[PET-OMat-S (machine-learned potential)] Sc2RuNi (P4/mmm): single-crystal elastic constant C44 = 43.53 GPa, Poisson's ratio from the Hill-averaged bulk and shear moduli = 0.308, polycrystalline longitudinal sound velocity = 5.413 km s⁻¹, vt (polycrystal) = 2.849 km s⁻¹, elastic Debye temperature θD = 374.7 K
[r2SCAN] Co6IrPt (P4/mmm): crystallographic density Dx = 12.68 g/cm^3, ⟨dNN⟩ = 2.564 Å, a-axis length = 3.650 Å, length of lattice vector c = 7.285 Å, avg. NN distance at the Co site (12 neighbors) = 2.579 Å
[EV93] Na2AlH5 (P4/mmm), +3.6% biaxial strain in the (110) plane, other dimensions held: strong-absorption onset (α = 10 μm⁻¹) = 5.101 eV, reflectivity R(λ = 589 nm) = 6.874 %, 589 nm refractive index = 1.711, imaginary refractive index (589 nm) = 0.000, 193 nm refractive index = 2.479, imaginary refractive index (193 nm) = 0.871
[HSE06+D3(BJ)] C14H10N4O4 (P-1): calculated direct band gap = 4.260 eV
[LDA] BeCu2PbS4 (I-42m): calculated bandgap = 0.00 eV
[PBEsol] Ag2Cu4Ir (Imm2): formation energy from the elements = 0.19 eV per atom
[PBEsol] NbGe (Immm): vt (polycrystal) = 2.967 km s⁻¹, elastic Debye temperature θD = 382.4 K
[r2SCAN+D3(BJ)] C12H11Cl3CoN6 (P-1): average volume per atom = 11.7 Å3/atom [experiment: volume 11.87 Å³/atom (100 K, diffraction)]
[r2SCAN] Ta2HfGe3C6 (P3m1): single-crystal elastic constant C33 = 348.9 GPa, single-crystal elastic constant C44 = 45.43 GPa, Poisson's ratio from the Hill-averaged bulk and shear moduli = 0.308, polycrystalline longitudinal sound velocity = 5.778 km s⁻¹, vt (polycrystal) = 3.043 km s⁻¹, elastic Debye temperature θD = 426.3 K
[TASK] CsRbMgCrH6 (P3m1), antiferromagnetic order between adjacent (10-11) planes: calculated bandgap = 1.00 eV
[r2SCAN] PdSnTeSe3 (P21), -1% uniaxial strain parallel to [010]: calculated bandgap = 0.28 eV
[HSE06] Cu9In2Ge (P4/mmm), -1% biaxial strain in the (110) plane: average volume per atom = 13.6 Å3/atom
[PET-OMat-S (machine-learned potential)] LaSiBi2 (P4/mmm): K0 = 54 GPa
[r2SCAN] Ba2AgAuIn (Pmmn): density of states within about 0.4 eV of the Fermi energy = 0.581 states/eV per atom, energy per atom referenced to the Pmmm atomic arrangement = -3.975 meV/atom
[MS-PBEl] Mg4Zn4Se7Te (P3m1): effective mass of electrons = 0.17 mₑ
[HSE06] Er2SbSe (R-3m), at the lattice parameters of Sc2SbSe: density of states within about 0.2 eV of the Fermi energy = 0.285 states/eV per atom, spin polarization near EF = -0.83 %, largest on-site spin moment = 3.010 μ_B